First-principles data

Formula & Space group & Case & lab value & Theory & Remark & Result \\
\hline
B1 YN & - & +2% uniaxial strain along [001] & unstrained YN (Fm-3m): volume = 14.50 Å³/atom (diffraction) & PET-OMAD-S (machine-learned potential) & - & V/N 14.5 A^3/atom \\
YAuSi & P63/mmc & on the lattice of YCuSi & - & PET-OMat-S (machine-learned potential) & - & elastic stiffness coefficient c$_{44}$ 73.11 GPa; Poisson's ratio (Voigt–Reuss–Hill average) 0.307; longitudinal wave velocity of the polycrystalline aggregate 5.145 km/s; S-wave velocity of the polycrystalline material 2.714 km/s; Debye temperature from elastic constants 341.4 K \\
In4NP2Sb & Pm & - & - & DFT-LDA & - & density of states within about 0.2 eV of the Fermi energy 0.187 states/eV per atom \\
B8 MgTe & - & - & MgTe (P63mc): volume = 32.42 Å³/atom (diffraction) & PET-OMat-S+D3(BJ) (machine-learned potential) & - & V/N 25.4 A^3/atom \\
VCu6In & P4/mmm & - & - & MACE-MPA-0 (machine-learned potential) & not the ground state & lowest zone-center optical phonon frequency (negative if imaginary) 79.29 cm-1 \\
intermetallic AlMo$_{5}$ & Cmmm, No. 65 & -0.75% biaxial strain in the (010) plane & - & HSEsol & - & V/N 14.9 A^3/atom \\
Ti3Co2Al3 & P-62m & - & - & hybrid DFT (HSE06) & - & density of states within about 0.2 eV of the Fermi energy 0.156 states/eV per atom; Voigt–Reuss–Hill shear modulus 94.42 GPa; E$_{VRH}$ 235.1 GPa; elastic stiffness coefficient c$_{11}$ 278.7 GPa; elastic stiffness coefficient c$_{12}$ 114.6 GPa; elastic stiffness coefficient c$_{13}$ 77.14 GPa \\
cubic HgCsCl$_{3}$ & Pm-3m, No. 221 & - & - & DFT (r2SCAN) & without LO-TO splitting & top zone-centre optical mode 216 cm-1 \\
intermetallic ReMn$_{2}$Ga & Fm-3m, No. 225 & - & - & BEEF-vdW & without LO-TO splitting & top zone-centre optical mode 303 cm-1 \\
niobium cobalt silicide (NbCo$_{3}$Si$_{5}$) & I-4m2, No. 119 & - & - & DFT (r2SCAN) & - & formation energy -0.41 eV/atom \\
AgZn5 & Cmmm & - & - & PET-OMAD-S (machine-learned potential) & - & Debye temperature from elastic constants 179.3 K \\
Pb$_{3}$MgSe$_{2}$Te$_{2}$ & Cmm2, No. 35 & - & - & DFT (r2SCAN) & - & mass density 6.955 g/cc; mean nearest-neighbor separation 2.831 Å; lattice parameter a 8.906 Å; length of lattice vector b 12.12 Å; c-axis lattice parameter 4.687 Å; average of the 4 shortest interatomic distances from the Pb site 3.125 Å \\